hexagonal BaPd2Cd3 (P6/mmm, hexagonal) was studied in r²SCAN, where its volume equals 23 Å³/atom.
Within r²SCAN+rVV10, KLiHgS2 (P3m1) is found to have a volume of 23 Å³/atom.
monoclinic CsTaWO6 (Cm, monoclinic) was studied in r²SCAN, where its volume equals 16 Å³/atom.
Within r²SCAN, Nb5Au2Cd (P4/mmm) is found to have a volume of 18 Å³/atom.
Within r²SCAN+rVV10, orthorhombic barium bromide is found to have a volume of 34 Å³/atom. Experimentally, it has a volume of 33.90 Å³/atom (diffraction).
Within GGA-PBEsol, orthorhombic LiInGa (Pmma, orthorhombic) is found to have a volume of 19 Å³/atom.
Within r²SCAN+rVV10, rhombohedral Rb2C6H (R-3m, rhombohedral) is found to have a volume of 16 Å³/atom.
Within GGA-PBEsol, TlCuThTe3 (Cmcm) is found to have a volume of 31 Å³/atom.
orthorhombic LiSrBi2Br (Cmcm, orthorhombic) was studied in r²SCAN+rVV10, where its volume equals 30 Å³/atom.
rhombohedral SnSb4 (R-3m, rhombohedral) was studied in rev-vdW-DF2, where its volume equals 29 Å³/atom.
Within GGA-PBEsol, hexagonal Cs2Pd3Bi3 (P-6m2, hexagonal) is found to have a volume of 34 Å³/atom.
Within r²SCAN, cubic PdBeSi (F-43m, cubic) is found to have a volume of 14 Å³/atom.
cubic ordered Na3Hg0.5Cd0.5 (Fm-3m, cubic) was studied in r²SCAN, where its volume equals 29 Å³/atom.
Within r²SCAN+rVV10, NaAu2P (I41/amd) is found to have a volume of 21 Å³/atom.
Within r²SCAN, cubic Be4PN2 (Fd-3m, cubic) is found to have a volume of 9 Å³/atom.
Within r²SCAN, rhombohedral PbSnS2 (R-3m, rhombohedral) is found to have a volume of 26 Å³/atom.